Sn₂Te₅ in C2/m, (100) surface, slab thickness = 17.5 Å; HISS; E_vac − E_VBM: 5.15 eV
Ga6N2P3As in P3m1, Se substituting for As, 1 in 4; GGA-PBEsol (remark: doubtful); net spin magnetic moment per cell: 0.382 Bohr magnetons; largest local spin magnetic moment μ_spin: 0.024 Bohr magnetons
ZnSeF in C2; HSE06; unit-cell edge length a: 8.495 Å; b-axis length: 6.556 Å; unit cell dimension c: 6.083 Å; volumetric mass density: 3.962 g cm⁻³; mean nearest-neighbour distance: 2.082 Å; conventional unit cell angle β: 126.1 deg
ordered Sn₀.₄Ge₀.₂Si₀.₄ in C2/m; HSE06; calculated energy gap between occupied and unoccupied states: 0.154 eV
AgPd₇ in Fm-3m, neutral vacant silver site (Va_Ag), 32-atom supercell, Ag-rich conditions; mBEEF (remark: doubtful: it includes the strain energy of another functional's geometry); E_f: 1.03 eV
Zn₃Cd₃S₄Se₂ in C2, (100) surface, slab thickness = 12.1 Å; HSE06; E_vac − E_VBM: 6.53 eV
YRuSi in Pnma; PET-OMat-S (machine-learned potential); volume per atom: 18.0 Å^3/atom
Pd₄W in R-3m, neutral interstitial hydrogen atom (Hᵢ), supercell of 35 atoms; GGA-PBEsol; DOS within ~0.4 eV of EF: 1.050 states/eV per atom
TiRh2Si in I4/mmm, (100) surface, 3.9 Å film; HSE06 (remark: doubtful: it includes the strain energy of another functional's geometry); surface energy σ: 2.31 J m⁻²
SnSiO4 in P63; GGA-PBEsol; hole eff. mass (directional harmonic avg.): 2.969 mₑ
CoHfSr₂O₆ in I4/mmm, substitutional carbon on the oxygen site (C_O), 1 of 18 replaced; GGA-PBEsol; DOS within ~0.4 eV of EF: 0.369 states/eV per atom; spin polarization around the Fermi energy: -43.82 %; net spin magnetic moment per cell: 1.004 Bohr magnetons; largest local spin magnetic moment μ_spin: 0.442 Bohr magnetons
CuNaC₂ in P4/mmm; HSE06; unit-cell edge length a: 3.781 Å; unit cell dimension c: 4.956 Å; volumetric mass density: 2.591 g cm⁻³; mean nearest-neighbour distance: 1.770 Å; min. internuclear distance: 1.239 Å; vs experiment: a = 3.766 Å (X-ray powder diffraction)